Simulation summary

Q: What does r2SCAN give for CsVOBrCl₃ [P1, No. 1]?
A: The cell volume per atom is 29 Å³/atom.

Task: estimate the r2SCAN result for Ta₃Nb₃Mo₂WMn₃ [Imm2, No. 44].
Answer: cell volume per atom 16 Å³/atom

Task: estimate the PBEsol result for Al₄AsSbBi₂ [P2/m, No. 10] (pressurized to 1 GPa).
Answer: cell volume per atom 23 Å³/atom

Task: estimate the HSE06 result for TaRh [P4/mmm, No. 123].
Answer: cell volume per atom 15 Å³/atom

Q: What does rVV10 give for Ti₃InN [Pm3̄m, No. 221]?
A: The cell volume per atom is 15 Å³/atom.

Q: What does r²SCAN+D3(BJ) give for SbF₃ [Ama2, No. 40] (pressurized to 1.5 GPa)?
A: The cell volume per atom is 15 Å³/atom.
Experiment gives SbF3 (Ama2) at ambient pressure a volume of 16.76 Å³/atom (diffraction).

Q: What does BEEF-vdW give for AgAlS₂ [P4̄m2, No. 115] (pressurized to 1 GPa)?
A: The cell volume per atom is 22 Å³/atom.
In experiments on AgAlS2 (P3m1) at ambient pressure, the volume is 18.14 Å³/atom (diffraction).

Task: estimate the LDA result for zinc-blende AlN (pressurized to 3 GPa).
Answer: cell volume per atom 10 Å³/atom
Measurements on AlN (P63mc) at ambient pressure find a volume of 10.43 Å³/atom (diffraction).

Q: What does HSE06 give for NaAgC₂ [P4/mmm, No. 123]?
A: The cell volume per atom is 19 Å³/atom.

Task: estimate the r2SCAN result for Ta3NbC2 [Pm].
Answer: cell volume per atom 14 Å³/atom

Task: estimate the MACE-MPA-0 (machine-learned potential) result for MgHf3O4 [Pm-3m].
Answer: cell volume per atom 11 Å³/atom

Q: What does PBEsol give for Li₆SbAs [P6̄m2, No. 187] (1/1 superlattice)?
A: The cell volume per atom is 18 Å³/atom.

Task: estimate the LDA result for K₂O [Pnma, No. 62].
Answer: cell volume per atom 18 Å³/atom
Measurements on K2O (Fm-3m) find a volume of 22.22 Å³/atom (diffraction).

Q: What does HSE06 give for C₂NbMo₃ [P3̄m1, No. 164]?
A: The cell volume per atom is 13 Å³/atom.

Q: What does PBEsol give for MgNb₂O₅ [Cmcm, No. 63]?
A: The cell volume per atom is 14 Å³/atom.

Task: estimate the PET-OMat-S (machine-learned potential) result for InNbO₄ [Pnc2, No. 30] (ε_biax = -2.4% in the (001) plane).
Answer: cell volume per atom 12 Å³/atom
In experiments on unstrained InNbO4 (P2/c), the volume is 11.96 Å³/atom (diffraction).

Q: What does PBEsol give for TiP-type ZrAs [P63/mmc] (started as P63/mmc)?
A: The cell volume per atom is 20 Å³/atom.
In experiments on it, the volume is 20.16 Å³/atom (diffraction).

Task: estimate the r2SCAN result for FeZn5 [R32] (remark: not the ground state).
Answer: cell volume per atom 14 Å³/atom

Task: estimate the PET-OMAD-S (machine-learned potential) result for MgHg3Te4 [R3m].
Answer: cell volume per atom 34 Å³/atom

Task: estimate the r2SCAN result for Hf₂S [P6₃/mmc, No. 194] (ε_biax = +1.2% in the (101̄0) plane).
Answer: cell volume per atom 20 Å³/atom

Task: estimate the HSE12s result for FeIrSi₈ [Cmmm, No. 65].
Answer: cell volume per atom 15 Å³/atom

Q: What does r2SCAN give for CdHgZn₂Se₄ [P4̄2m, No. 111]?
A: The cell volume per atom is 26 Å³/atom.

Q: What does vdW-DF3-opt2 give for Pd₂AuZn₆ [P6̄2m, No. 189]?
A: The cell volume per atom is 15 Å³/atom.

Task: estimate the GAM result for PbSnSSe [P2/m, No. 10] (-0.5% strain applied along the [100] axis).
Answer: cell volume per atom 30 Å³/atom

Q: What does r²SCAN+D3(BJ) give for Sn₂TaSe₄Te₂ [C2/m, No. 12] (ε_biax = +0.5% in the (001) plane)?
A: The cell volume per atom is 28 Å³/atom.

Task: estimate the r²SCAN-L result for Ga₈P₄As₃Sb [P3m1, No. 156].
Answer: cell volume per atom 22 Å³/atom

Task: estimate the LDA result for In₃Al₃PSb₅ [P3m1, No. 156].
Answer: cell volume per atom 29 Å³/atom

Q: What does r²SCAN+rVV10 give for SnO [Pmn2₁, No. 31] (ε_biax = +2% in the (001) plane)?
A: The cell volume per atom is 19 Å³/atom.
Experiment gives unstrained SnO (P4/nmm) a volume of 18.13 Å³/atom (296 K, diffraction).

Q: What does PET-OMat-S (machine-learned potential) give for Y₃OsZn₂ [P4/mmm, No. 123]?
A: The cell volume per atom is 22 Å³/atom.

Q: What does rVV10 give for Zr₃S₂Se₄ [R3, No. 146] (+2% strain applied along the [0001] axis)?
A: The cell volume per atom is 26 Å³/atom.

Q: What does vdW-DF-cx give for ScInN₂ [R3m, No. 160] (+0.75% strain applied along the [0001] axis)?
A: The cell volume per atom is 15 Å³/atom.

Task: estimate the PBEsol result for Rb₄STe [R3̄m, No. 166].
Answer: cell volume per atom 44 Å³/atom